Computed values

crystal  symmetry  observed  functional  remark  calculated band gap [eV]
O6SnSr4  R-3c  -  HSE06  -  4.7
Cs3NdPm2S6  C2/m  -  HSE06  4f levels left out  3.0
BaCl4Mn  I4_1/amd  -  r²SCAN+U+rVV10  -  5.0
AuF6NaRb2  I4/m  -  HSE06  -  3.4
Ni6AlSb  P4/mmm  -  HSE06  -  0.0
C6H16ClN  P31c  -  HSE06  -  7.1
BeKS3Sc  Cmcm  -  HSE06  -  3.1
F3GeHg  P-1  -  HSE06  -  1.3
NiO6PdU  P4_2nm  -  HSE06  -  2.4
GaLaO2S  P4mm  -  HSE06  -  2.5
MnSe5Zn4  Cm  -  HSE06  -  2.5
Ca2PSbZn  P2_1/m  -  HSE06  -  0.9
Co2NiPt  Pmma  -  HSE06  -  0.0
Sc13Hf2  P-1  -  r2SCAN  -  0.0
BrClIOTa  C2/m  -  r²SCAN+rVV10  -  1.8
BaLi2Sb2  I4/mmm  -  HSE06  -  0.3
Gd5Sn3O  P63/mcm  -  r2SCAN  -  0.0
Br9Cd2Cs3Ge  P-3m1  -  HSE06  -  1.7
F6PdRaSr  Aea2  -  r2SCAN  -  2.1
F6NaTlZn2  P4/mmm  -  HSE06  -  5.2
Mg4CdS5  P3m1  -  HSE06  -  3.2
Ga2Na2STe3  C2  -  HSE06  -  2.6
BaNNbO2  P4/mmm  BaNNbO2 (Pm-3m): band gap 2.0 eV (powder, diffuse reflectance)  HSE06  -  1.1
PdPtS4  C2/m  -  HSE06  -  1.1